Computed values

InGa3N4 (Cm); optB86b-vdW; calculated direct band gap: 1.035 eV; vs measured: InGa3N4 (alloy, P63mc): band gap 2.55 eV (film, 105 nm, 295 K, optical transmission)
SnSiGe2 (No. 115); DFT (LDA); K0: 69 GPa
Hf3Ge2 (hafnium germanide) (No. 127), V(Hf)× center (4-fold site), Ge-rich limit, 30-atom supercell; MACE-MPA-0 (machine-learned potential); ΔEf: 1.43 eV
zinc blende cadmium(II) telluride (110) (No. 216), 11.7 Å thick; RPBE+D3; electron affinity χ: 3.78 eV; vs measured: CdTe (cubic, F-43m): electron affinity 4.28 eV